Computed values

BrGeI, ultrathin sheet, double layer, interlayer rotation 180°, I–I eclipsed across the interface by rev-vdW-DF2 (remark: doubtful) → CBM depth below vacuum 4.7 eV
NbSSe, sheet, two layers, turned 180°, Se over a hollow by DFT-PBE → calculated energy band gap 0.0 eV
GaN in P63/mmc by DFT-PBE → mean atomic volume 12 Å³/atom [experiment: GaN (P63mc): volume = 11.52 Å³/atom (diffraction)]
diamond-cubic germanium in Fd-3m by DFT-r2SCAN → calculated energy band gap 0.3 eV
AlAsGaP in Pc, m/n superlattice, m = 2, n = 2 by DFT-PBE → directionally averaged hole effective mass (harmonic mean) 0.256 m₀
MoTe2, sheet, two layers, parallel, Te over Te by rev-vdW-DF2 → unit cell dimension a 3.529 Å, ⟨dNN⟩ 2.729 Å, height difference Δz between the highest and lowest atoms 11.43 Å, spacing d between monolayer centers in the bilayer 7.803 Å
AsIn4PSb2 in Pc, m/n superlattice, m = 2, n = 2 by DFT-r2SCAN → formation energy -0.3 eV/atom
layered perovskite Li2O7SrTa2 in I4/mmm by DFT (LDA) → calculated energy band gap 2.1 eV [experiment: band gap = 3.9 eV (powder, diffuse reflectance)]
CdBr2, sheet, two layers, turned 180°, Br over Br by HSEsol → calculated energy band gap 4.3 eV
MgSnO3 in Cm by DFT-PBEsol → mean atomic volume 11 Å³/atom
SSe3Zr2 in P3m1 by HSE06@PBE → calculated energy band gap 1.0 eV
S2SeTeZr2 in P3m1 by PBE+D3(BJ) → mass per unit volume 5.237 g/cc, ⟨dNN⟩ 2.628 Å, unit cell dimension a 3.706 Å, mean Zr–neighbor distance (3 nearest neighbors) 2.544 Å